ordered LiCl0.5Br0.5 (P3m1) (+2% equibiaxial strain in (0001)) was studied in B3LYP, where its calculated E_g (direct) equals 6.857 eV. ScF3 (Pm-3m) was studied in DFT-r2SCAN, where its Poisson's ratio from the Hill-averaged bulk and shear moduli equals 0.299, its longitudinal sound speed in the polycrystalline material equals 7.691 km/s, its v_t (polycrystal) equals 4.116 km/s and its Debye temperature from elastic constants equals 537.5 K. CsAlH4 (Pnma) was studied in PET-MAD-S 1.6 (machine-learned potential), where its Debye temperature from elastic constants equals 171.2 K. Mg6S4SeTe (P3m1) was studied in DFT-r2SCAN, where its hole effective mass m_h* harmonically averaged over directions equals 0.489 m₀. Cs2LiLuCl6 (R-3m) was studied in DFT-r2SCAN, where its V/N equals 29 Å³ per atom. HfTiVN3 (P3m1) (at 16 GPa) was studied in DFT (LDA), where its N(E) within ~0.2 eV of E_F equals 0.472 states/eV per atom. Within PET-OMAD-S (machine-learned potential), Ge2Sn5C5 (Cm) (remark: doubtful: it relaxed to a cell whose proportions differ from the given one's by over 8%) is found to have a V/N of 18 Å³ per atom. Within DFT-PBE, BaSrHf2O6 (Fm-3m) (remark: doubtful) is found to have a hole effective mass m_h* harmonically averaged over directions of 1.268 m₀. Li2CuGe (F-43m) was studied in DFT-PBE, where its V/N equals 13 Å³ per atom. Within LDA+U, tetragonal rutile VO2 is found to have a density of states at the Fermi level of 0.528 states/eV per atom, a spin polarisation near the Fermi level of 100 % and a highest spin magnetic moment among all atomic sites of 1.134 μ_B. TaHfS3Te (P3m1) (at 0.5 GPa) was studied in DFT (LDA), where its N(E) within ~0.2 eV of E_F equals 0.539 states/eV per atom. Ag2MnSnS4 (I-42m) was studied in DFT (LDA) (remark: doubtful), where its N(E) within ~0.2 eV of E_F equals 0.147 states/eV per atom and its spin polarisation near the Fermi level equals 26.59 %. ScHg3C (Pm-3m) was studied in DFT-PBE, where its V/N equals 21 Å³ per atom. VTiCN (R3m) (-1.5% uniaxial strain along [0001], other dimensions held) was studied in GFN1-xTB (tight binding), where its E_strain equals 1.929 meV per atom and its uniaxial stress σ (positive in tension) equals -5.199 GPa. Within DFT-PBEsol, CuCdO2 (P3m1) (on the lattice of CuZnO2) is found to have a N(E) within ~0.2 eV of E_F of 0.749 states/eV per atom and a mean Fermi speed of 1.774 10⁵ m/s. rock salt TiN (Fm-3m) (-1.5% equibiaxial strain in (110)) was studied in MEAM (force field), where its E_strain equals 9.180 meV per atom and its avg. in-plane stress (+ = tension) equals -10.55 GPa. Cd6SSe2Te3 (Cm) (-2.25% equibiaxial strain in (001)) was studied in Stillinger-Weber (force field), where its V/N equals 29 Å³ per atom. InCu7O4 (P2/m) (+3% equibiaxial strain in (100)) was studied in DFT-r2SCAN (remark: doubtful: the gap is so narrow that the bands may be crossed or inverted), where its calculated energy gap equals 0.1 eV. Within DFT-PBE, K3MnPb4 (Pmmn) is found to have an a of 7.116 Å, a unit cell dimension b of 13.26 Å and a length of lattice vector c of 6.722 Å. KBBF (KBe2BO3F2) was studied in PET-MAD-S 1.6 (machine-learned potential), where its V/N equals 12 Å³ per atom. Experiment gives it a volume of 11.78 Å³/atom (diffraction). Within vdW-DF-cx, an ultrathin sheet of VSnSe4 is found to have a calculated energy gap of 0.0 eV. Within DFT-r2SCAN, CdS (P63/mmc) is found to have a calculated energy gap of 1.2 eV. In experiments on CdS (wurtzite, P63mc), the band gap is 2.5 eV. Ag3Cu3Sn2 (Pm) (-1% equibiaxial strain in (001)) was studied in DFT-PBEsol, where its N(E) within ~0.2 eV of E_F equals 0.251 states/eV per atom, its E_strain equals 1.300 meV per atom and its avg. in-plane stress (+ = tension) equals -1.266 GPa. ordered In0.5Ga0.5S (P-6m2) (+1% equibiaxial strain in (0001)) was studied in PET-OMAD-S+D3(BJ) (machine-learned potential), where its E_strain equals 1.484 meV per atom and its avg. in-plane stress (+ = tension) equals 1.055 GPa. hexagonal Y2O3 (P-3m1) (+2% equibiaxial strain in (10-10)) was studied in DFT-PBEsol, where its V/N equals 13 Å³ per atom. When unstrained Y2O3 (Ia-3) is measured, the volume is 14.89 Å³/atom (diffraction). SrGaGeH (P3m1) was studied in HSE06@PBE, where its calculated E_g (direct) equals 1.008 eV. PdNiAg2 (Pmmm) (+0.8% equibiaxial strain in (010)) was studied in DFT-PBEsol, where its total magnetic moment per atom equals 0.1 μB/atom. An ultrathin sheet of WSSe (both in-plane lattice constants changed by -2%) was studied in DFT-r2SCAN, where its lowest zone-center optical phonon frequency (negative if imaginary) equals 205.7 cm-1. Within DFT-PBEsol, KFe2Se3 (Cmcm) is found to have a total magnetic moment per atom of 0.9 μB/atom. Al2ZrO5 (Cmcm) (applied [100]–[001] shear of +3.38%) was studied in rigid-ion Morse (force field), where its E_strain equals 3.854 meV per atom and its shear stress equals 3.269 GPa. Within DFT-PBEsol, ordered Hf0.375Ti0.625N (P2/m) (+3% biaxial strain in (001), no Poisson relaxation) is found to have a calculated energy gap of 0.0 eV. Within DFT (LDA), HfZrNiP (Pm) is found to have a formation energy per atom of -1.1 eV per atom.